Calculations on ordered GeS0.25Se0.5Te0.25 [No. 6] with LDA (remark: doubtful) yield a mean electron effective mass of 0.22 m_e. With GGA-PBE, we obtain for Zn4GeSi3As8 [P-4] a formation energy of -0.19 eV/atom. Calculations on CdTe2 [Pa-3] with GGA-PBEsol yield a lowest optical phonon at the zone centre (negative if imaginary) of 23.97 cm⁻¹. With RPBE, we obtain for Al3PAs2 [No. 119] (-1.5% uniaxial strain parallel to [100]) a volume of 22.9 Å³/atom. Calculations on a nanosheet of NbMoS4 (niobium molybdenum sulfide) (uniaxial strain of +3% in the sheet plane, transverse to the shortest primitive vector) with PW91 yield a density of states within about 0.2 eV of the Fermi level of 0.487 states/eV per atom, an energy relative to the unstrained cell of 8.655 meV/atom and a uniaxial stress, positive in tension of 3.036 N/m. Calculations on Pb2SbF [No. 123] (lattice fixed to that of Ba2SbF) with GGA-PBEsol yield a density of states within about 0.2 eV of the Fermi level of 0.307 states/eV per atom, a mean Fermi velocity of 4.304 10⁵ m/s, a shear modulus (Hill average) of 10.72 GPa, a Young's modulus (Hill average) of 25.84 GPa, an elastic constant C11 of 28.34 GPa and an elastic constant C12 of 19.64 GPa. Calculations on the Pt-Cu-Al compound PtCu3Al6 [No. 6] (+2% uniaxial strain parallel to [001]) with r²SCAN yield a calculated band gap of 0.00 eV. Calculations on zinc-blende AlAs [F-43m] (+1.5% uniaxial strain along [001]) with GW (G0W0@PBE) yield a calculated band gap of 1.99 eV. Measurements on unstrained AlAs (F-43m) find a band gap of 2.16 eV. Calculations on Mg4CdZnO6 (magnesium cadmium zinc oxide) [No. 10] (under an applied pressure of 12 GPa) with GGA-PBEsol yield a calculated smallest direct gap of 2.916 eV. With GGA-PBEsol, we obtain for AuTlTe2 [I-4m2] (-2.25% biaxial strain in the (001) plane) (remark: doubtful: the average over energy may be far from the value at the Fermi level itself, and can even change the other way) a density of states within about 0.2 eV of the Fermi level of 0.477 states/eV per atom. Calculations on HfVN2 (hafnium vanadium nitride) [No. 44] with GGA-PBEsol yield a net magnetic moment of 0.17 μB/atom. Calculations on Hf3ZrC4 [P4/mmm] with PET-MAD-S 1.6 (machine-learned potential) yield a volume of 12.7 Å³/atom. With GFN1-xTB (tight binding), we obtain for PbSi7 (lead silicide) [No. 160] a volume of 24.1 Å³/atom. Calculations on NaCuLu2O4 [I-4m2] with GGA-PBEsol yield a bulk modulus of 132 GPa. Calculations on GeSi5 [Pmma] with r²SCAN yield a longest distance from Si to its first shell of neighbours of 2.398 Å. With BLYP, we obtain for BaHgF2Cl2 [No. 166] a formation energy of -1.93 eV/atom.